Li$_{2}$GeTeO$_{6}$ (R3), (0001) biaxial strain, ε$_{∥}$ = +2%, ε$_{⊥}$ = 0 by DFT-PBE -> mean distance to the nearest neighbour 1.952 Å, shortest distance from Li to its first shell of neighbours 2.027 Å, longest distance from Li to its first shell of neighbours 2.239 Å
Na$_{2}$TaNbP$_{4}$ (C2/m) by PET-OMat-S (machine-learned potential) -> formation energy -0.50 eV per atom
Li$_{4}$ZrTiSi$_{2}$O$_{10}$ (P4mm), biaxial ε$_{∥}$ = -1.2%, (001) plane by LAK -> hole mass (harmonic mean over directions) 1.641 m_e, energy relative to the unstrained cell 2.323 meV/atom, mean in-plane stress, positive in tension -2.757 GPa
PbSnPSb (R3m) by r²SCAN+D3(BJ) (remark: doubtful: it includes the strain energy of another functional's geometry) -> formation energy 0.08 eV per atom
SnGe$_{3}$Se$_{4}$ (Pm), uniaxial strain ∥ [100]: -1% by HSE06@PBE -> calculated band gap 1.05 eV
sederholmite (nickel monoselenide), under 2.5 GPa pressure by PET-OMat-S (machine-learned potential) -> volume 15.1 Å³ per atom [experiment: NiSe (P63/mmc) at ambient pressure: volume 15.51 Å³/atom (diffraction)]
CSi$_{9}$ (I$\bar{4}$) by PET-OMat-S (machine-learned potential) -> lowest optical phonon at the zone centre (negative if imaginary) 181.2 cm⁻¹
SnSSe (R3m), uniaxial strain ∥ [1$\bar{1}$00]: +0.8% by PBE0@PBE -> calculated band gap 1.83 eV [experiment: SnSSe (alloy, P-3m1): band gap 1.59 eV (nanostructure, diffuse reflectance)]
hafnium titanate (HfTiO$_{4}$) (I$\bar{4}$m2), +0.75% shear deformation between [110] and [001] by rSCAN (remark: doubtful: the cells may differ in a second way, such as a distortion that only some of them made, so their differences needn't come from the stated change) -> calculated band gap 2.84 eV [experiment: HfTiO4 (orthorhombic, Pbcn): optical gap 3.42 eV (film, as deposited, indirect allowed transition, XPS Hf:Ti 0.48:0.52, optical absorption)]
SnSiO$_{4}$ (Cmmm) by PET-MAD-S 1.6 (machine-learned potential) -> volume 9.9 Å³ per atom
MoC$_{2}$ (P6$_{2}$22) by AM05 -> volume 8.5 Å³ per atom
Li3SbTe3S (R3m) by DFT-PBE -> lowest optical phonon at the zone centre (negative if imaginary) 35.91 cm⁻¹